Computed values

Within DFT-PBEsol, cubic zinc sulfide (-1.5% biaxial strain in the (110) plane) (remark: without LO-TO splitting) is found to have a highest optical phonon frequency at Γ of 291 cm-1. Experiment gives unstrained ZnS (F-43m) a highest zone-centre phonon of 276.9 cm⁻¹ (inelastic neutron scattering at room temperature).
Within DFT-PBEsol, LaSO (Cmce, no. 64) (+1.5% uniaxial strain along [100], other dimensions held) (remark: without LO-TO splitting) is found to have a highest optical phonon frequency at Γ of 498 cm-1. Experiment gives unstrained LaSO (Cmce) a highest zone-centre phonon of 498 cm⁻¹ (powder, Raman).
Within DFT-PBEsol, matlockite-type BaFI (+1.6% uniaxial strain along [100], other dimensions held) (remark: without LO-TO splitting) is found to have a highest optical phonon frequency at Γ of 240 cm-1.
Within DFT-PBEsol, rutile GeO2 (P42/mnm) (remark: without LO-TO splitting) is found to have a highest optical phonon frequency at Γ of 817 cm-1. Measurements on it find a highest zone-centre phonon of 873 cm⁻¹ (rutile-type, 300 K, micro-Raman spectroscopy).